First-principles data

Task: estimate the PW91 result for monoclinic Cu2S3Sn (remark: doubtful: it includes the strain energy of another functional's geometry).
Answer: formation energy per atom -0.33 eV per atom
Experimentally, it has a formation enthalpy of -264 kJ/mol (from its formation enthalpy from sulphides).

Q: What does PBEsol give for a (110)-oriented intermetallic IrCu surface (P4/mmm) (7.5 Å film)?
A: The density of states N(E) averaged over approximately EF ± 0.2 eV is 1.676 states/eV per atom.

Task: estimate the HSE06@PBE result for the (100) surface of AlTaO4 (aluminum tantalum oxide) (I-4m2) (3.8 Å film).
Answer: computed band gap Eg 6.16 eV

Task: estimate the rigid-ion Morse (force field) result for the (100) surface of BaSrZr2O6 (I-42m) (8.8 Å film).
Answer: surface energy 1.95 J/m^2

Q: What does PBE+D3(BJ) give for a sheet of HfTiS2Se2 (Pm) (2 layers)?
A: The mean nearest-neighbour distance is 2.494 Å, the vertical distance between the top and bottom atoms is 8.919 Å and the average layer spacing d_avg is 5.858 Å.

Q: What does LAK give for R-Nb2O5?
A: The computed minimum direct band gap is 3.478 eV.
Experimentally, Nb2O5 (orthorhombic, Pbam) has a band gap of 3.5 eV.

Q: What does PBEsol give for intermetallic PdAl2 (Fm-3m)?
A: The formation energy per atom is -0.61 eV per atom.

Task: estimate the r2SCAN result for a 2D sheet of CdCl2 (cadmium chloride) (R-3m) (1 layer).
Answer: IP 8.38 eV

Task: estimate the PBEsol result for the (11-20) surface of R8 Ge (R-3) (17.3 Å film, hydrogen-capped).
Answer: E_vac − EF 4.14 eV

Q: What does LDA give for ordered Si0.5Ge1.5N2O (P1)?
A: The me* is 0.45 m_e.

Q: What does PBE+rVV10L give for the (110) surface of TiSnTe4 (titanium tin telluride) (Imma) (11.4 Å film)?
A: The computed band gap Eg is 0.00 eV.

Q: What does PBEsol give for AlIn2NP2 (P3m1)?
A: The C44 is 32.53 GPa, the polycrystalline Poisson's ratio ν (Hill average) is 0.314, the HV (empirical estimate) is 5.549 GPa, the polycrystalline longitudinal elastic wave velocity vl is 5.457 km/s, the S-wave velocity of the polycrystalline material is 2.844 km/s and the θD^el is 347.6 K.

Q: What does PBE give for ordered Cs0.25K0.75I0.5Br0.5 (I4/mmm)?
A: The atomic volume is 46.7 Å³ per atom.

Q: What does PBEsol give for NaNbO3 (R3c)?
A: The formation energy per atom is -2.61 eV per atom.
Experimentally, NaNbO3 (Pbcm) has a formation enthalpy of -1315.9 kJ/mol (298 K).

Q: What does revTPSS give for a (001)-oriented α-Si2Sr surface (4.9 Å film)?
A: The E_vac − EF is 3.31 eV.

Q: What does PBE give for the (010) surface of Na2CuO2 (sodium copper oxide) (Immm) (9.1 Å film) (remark: doubtful)?
A: The total magnetic moment per atom is 0.19 μB per atom.